First-principles data

| crystal | space group | system | method | remark | result | experimental value |
|---|---|---|---|---|---|---|
| WNbS$_4$ | P-6m2 | rhenium on the niobium site (Re$_\text{Nb}$), 1 out of 4 | DFT (PBEsol) | - | DOS near E$_F$ (about ±0.4 eV) 0.189 states/eV per atom | - |
| double perovskite Sr$_2$YTaO$_6$ | - | (010) face, film 5.9 angstroms in thickness | HISS+SOC | doubtful: it includes the strain energy of another functional's geometry | surface energy γ 1.19 J/m2 | - |
| NbS | P-3m1 | zirconium on the niobium site (Zr$_\text{Nb}$), 1 out of 18 | TM | - | DOS near E$_F$ (about ±0.4 eV) 0.620 states/eV per atom | - |
| LiSr$_3$Ru$_2$O$_9$ | P-3 | tungsten on the strontium site (W$_\text{Sr}$) (site 1 of 2), 1 out of 9 | r2SCAN+SOC | doubtful: it includes the strain energy of another functional's geometry | ΔE$_{sub}$ 4.64 eV | - |
| Li$_6$CoO$_4$ | P4$_2$/nmc | zinc on the lithium site (Zn$_\text{Li}$) (site 2 of 2), 1 out of 24 | r2SCAN+rVV10 | - | net spin magnetisation per cell 11 μB; maximum atom-resolved spin moment 2.474 μB | - |
| Ti$_2$CrIr | Fm-3m | - | DFT (LDA) | - | net spin moment 0.15 Bohr magnetons per atom | - |
| ScCoZn | P31m | iridium on the cobalt site (Ir$_\text{Co}$) (next to 6 Sc and 3 Zn), 1 out of 9 | r2SCAN+rVV10 | - | ΔE$_{sub}$ -1.57 eV | - |
| YB$_6$ | Pm-3m | ruthenium on the yttrium site (Ru$_\text{Y}$), 1 out of 8 | DFT (PBEsol) | - | DOS near E$_F$ (about ±0.4 eV) 0.117 states/eV per atom | - |
| Ga2Al5N7 | Imm2 | C substituting for N (site 2 of 4), 7.14% C | DFT (LDA) | doubtful: the moment doesn't fit the electron count, so bands are partly filled on this k-mesh | net spin magnetisation per cell 0.871 μB; maximum atom-resolved spin moment 0.256 μB | - |
| TiNiSi$_4$ | C2/m | neutral antisite nickel on the titanium sublattice (Ni$_\text{Ti}$), supercell of 36 atoms | hybrid DFT (HSE06) | - | DOS near E$_F$ (about ±0.4 eV) 0.260 states/eV per atom | - |
| Al$_2$PBi | I-42d | - | rSCAN | - | formation enthalpy -0.33 eV per atom | - |
| PtNiC$_6$N$_6$ | Fm-3m | neutral antisite carbon on the nitrogen sublattice (C$_\text{N}$), supercell of 28 atoms | hybrid DFT (HSE06) | - | calculated occupied-unoccupied gap 1.817 eV; net spin magnetisation per cell 3 μB; maximum atom-resolved spin moment 1.696 μB | - |
| InGeS$_3$ | C2/m | - | MACE-MPA-0+D3(BJ) (machine-learned potential) | - | lowest zone-centre optic mode frequency (negative when imaginary) 24.71 cm⁻¹ | - |
| Cs$_2$TlMnCl$_6$ | Fm-3m | (110) face, film 7.5 angstroms in thickness | hybrid DFT (HSE06) | - | valence band maximum below the vacuum level 6.79 eV | - |
| Ir$_2$CoPt | P4mm | - | DFT (PBEsol) | - | lattice constant a 2.690 Å; lattice parameter c 7.426 Å | - |
| Ti$_4$Al$_3$ | P6$_3$/m | (0001) face, film 4.5 angstroms in thickness | DFT (PBEsol) | - | calculated band gap 0.00 eV | - |
| TiRh$_3$ | P6$_3$/mmc | - | DFT (r2SCAN) | - | DOS near E$_F$ (about ±0.4 eV) 0.811 states/eV per atom | - |
| In$_2$GaTeSe$_2$ | Cm | - | DFT (LDA) | - | direction-averaged hole mass m$_h$ (harmonic mean) 0.132 m₀ | - |
| Sr$_4$Sb$_2$O | I4mm | (100) face, film 4.9 angstroms in thickness | hybrid DFT (HSE06) | - | valence band maximum below the vacuum level 2.75 eV | - |
| Zr$_4$GaPN$_2$ | P-6m2 | (11-20) face, film 8.3 angstroms in thickness | BEEF-vdW | doubtful: it includes the strain energy of another functional's geometry | surface energy γ 1.88 J/m2 | - |
| Pd$_2$NiSe$_4$ | Imma | neutral nickel-site vacancy (V$_\text{Ni}$), vs. pure elements, 28 atoms/cell | PET-OMat-S (machine-learned potential) | - | ΔE$_f$ 1.96 eV | - |
| SrCaNF | R3m | - | sX-LDA | - | calculated band gap 2.29 eV | - |
| B$_5$P$_2$AsSb$_2$ | Imm2 | (010) face, film 3.4 angstroms in thickness | DFT (PBEsol) | - | CBM depth below vacuum 4.10 eV | - |
| CaZnO$_2$ | P3$_1$21 | (10-10) face, film 11.0 angstroms in thickness | PBEsol+D3(BJ) | - | valence band maximum below the vacuum level 4.61 eV | - |
| IrAg$_2$Zn$_5$ | C2/m | - | DFT (r2SCAN) | - | DOS near E$_F$ (about ±0.4 eV) 0.273 states/eV per atom | - |
| Nb$_2$Co$_2$In | P4/mbm | (100) face, film 7.0 angstroms in thickness | DFT (r2SCAN) | - | average distance from each atom to its closest neighbor 2.481 Å; slab thickness d between the centres of the outermost atoms 5.358 Å; closest atom–atom distance 2.394 Å | - |
| Ti$_2$TaZn$_6$ | P6/mmm | magnesium on the zinc site (Mg$_\text{Zn}$), 1 out of 18 | DFT (r2SCAN) | - | DOS near E$_F$ (about ±0.4 eV) 0.616 states/eV per atom | - |
| La$_2$Al$_2$Se | - | (11-20)-oriented film, thickness: approx. 9 Å, indexing: ordered cell, substitution: Lu for outermost La | DFT (PBEsol) | - | average distance from each atom to its closest neighbor 2.761 Å; thickness t measured between outermost atomic centres 6.747 Å; nearest-neighbor distance between a substituted site and the rest of the film 2.852 Å | - |
| powellite (CaMoO$_4$) | - | tin on the calcium site (Sn$_\text{Ca}$), 1 out of 4 | hybrid DFT (HSE06) | - | calculated largest spacing between adjacent energy levels near the Fermi level 3.426 eV; calculated occupied-unoccupied gap 3.426 eV | undoped CaMoO4 (I41/a): band gap 4.76 eV (single crystal, optical absorption edge) |
| Co$_2$In$_3$ | P-3m1 | neutral indium-site vacancy (V$_\text{In}$) (11-fold site), supercell of 30 atoms | DFT (PBEsol) | - | DOS near E$_F$ (about ±0.4 eV) 1.111 states/eV per atom; DOS spin polarization near E$_F$ -30.78 %; maximum atom-resolved spin moment 0.955 μB | - |
| Pd$_8$AgZn$_2$ | C2/m | - | DFT (r2SCAN) | - | volume 14.8 Å³ per atom | - |
| NbPt2Pd6 | C2/m | (001) surface, 5.9 Å film | HISS | - | calculated band gap 0.00 eV | - |